Calculations on Fe₂ScI₈ (No. 12) with r2SCAN+U+rVV10 yield a ΔHf of -0.7 eV/atom.

With r2SCAN+rVV10, we obtain for LiCd₂InSe₄ (No. 8) a Cd 4d orbital occupancy per atom of 10, an occupied Cd 4d band center relative to the valence band maximum of -7.75 eV, an In 5s orbital occupancy per atom of 1.0, an occupied In 5s band center relative to the valence band maximum of -5.90 eV, an In 5p orbital occupancy per atom of 1.6 and a Se 4p orbital occupancy per atom of 5.0.

Calculations on Sr₈As₅Te (No. 82) with r2SCAN+rVV10 yield an electronic DOS at the Fermi energy of 0.56 per eV per atom.

With DFT (r2SCAN), we obtain for YPt2 (Fd-3m) a rigidity modulus of 80.5 GPa, a Young modulus of 210 GPa, a ν of 0.30, a mass density of 14.2 g/cm^3, a bulk modulus −V(∂P/∂V) of 179 GPa and a universal anisotropy index A^U of 0.26.

With DFT (r2SCAN), we obtain for La2Rh3Ge (R-3m) a zz component of the Ge electric-field-gradient tensor in its principal axis system of -2.55 ×10²¹ V/m², a (Vxx − Vyy)/Vzz at the Ge site of 0.00, a magnitude of the Ge quadrupole coupling constant of 12.1 MHz and a highest Ge NQR frequency of 2.02 MHz.

Calculations on Sr2Ir3PtGa4 (P-4m2) with DFT (r2SCAN) yield an electronic DOS at the Fermi energy of 0.37 per eV per atom.

With DFT (r2SCAN), we obtain for Mo₂Mn₃Si (No. 194) a closest Mn–Mn contact distance of 2.32 Å, a dNN(Mn–Si) of 2.42 Å and a dNN(Mo–Mn) of 2.79 Å.

With r2SCAN+U, we obtain for CsCuAlF₆ (No. 62) an average Bader volume per Cs atom of 34.2 Å^3, an average Bader volume per Cu atom of 8.8 Å^3, an average Bader volume per Al atom of 3.0 Å^3 and an average Bader volume per F atom of 13.5 Å^3.

Calculations on ordered W₀.₅Mo₀.₅TeSe (No. 164) with r2SCAN+rVV10 yield an energy separation between the two highest valence bands of 0.11 eV.

Calculations on Sc₂GeO₅ (No. 15) with DFT (r2SCAN) yield an elastic stiffness constant C11 of 243 GPa, an elastic stiffness constant C12 of 106 GPa, an elastic stiffness constant C13 of 109 GPa, an elastic stiffness constant C22 of 217 GPa, an elastic stiffness constant C23 of 60.2 GPa and an elastic stiffness constant C33 of 179 GPa.

With DFT (r2SCAN), we obtain for Zr₃Ru₂Ag (No. 123) a ΔHf of -0.5 eV/atom.

Calculations on HgSbP (No. 156) with hybrid DFT (HSE06) yield a calculated band gap of 0.0 eV.

Calculations on alpha-cristobalite silicon dioxide (No. 92) with DFT (r2SCAN) yield a band gap pressure coefficient of 139 meV/GPa, a calculated band-gap deformation potential dE_g/d ln V of -2.06 eV, a calculated logarithmic volume derivative of the minimum direct bandgap of -2.06 eV and a bulk modulus −V(∂P/∂V) of 14.8 GPa. When SiO2 (P41212) is measured, the bulk modulus is 16.4 GPa (Hill average of Brillouin-scattering elastic constants).

Calculations on C₅H₆N₂O₄ (No. 15) with r2SCAN+rVV10 yield a N 2p orbital occupancy per atom of 2.0 and an occupied N 2p band center relative to the valence band maximum of -6.96 eV.

Calculations on Rb₂ThO₃ (No. 12) with DFT (r2SCAN) yield a dNN(Th–O) of 2.36 Å and a dNN(Rb–O) of 2.75 Å.

With DFT (r2SCAN), we obtain for ilmenite-type calcium tin oxide an energy separation between the two highest valence bands of 0.00 eV.